cubic AsLiRuTi in F$\bar{4}$3m | DFT (PBEsol) | V/N 13.3 A^3/atom
monoclinic AgInTe$_2$ in C2/m | DFT (PBEsol) | V/N 26.1 A^3/atom; vs lab value: AgInTe2 (I-42d): volume 33.02 Å³/atom (diffraction)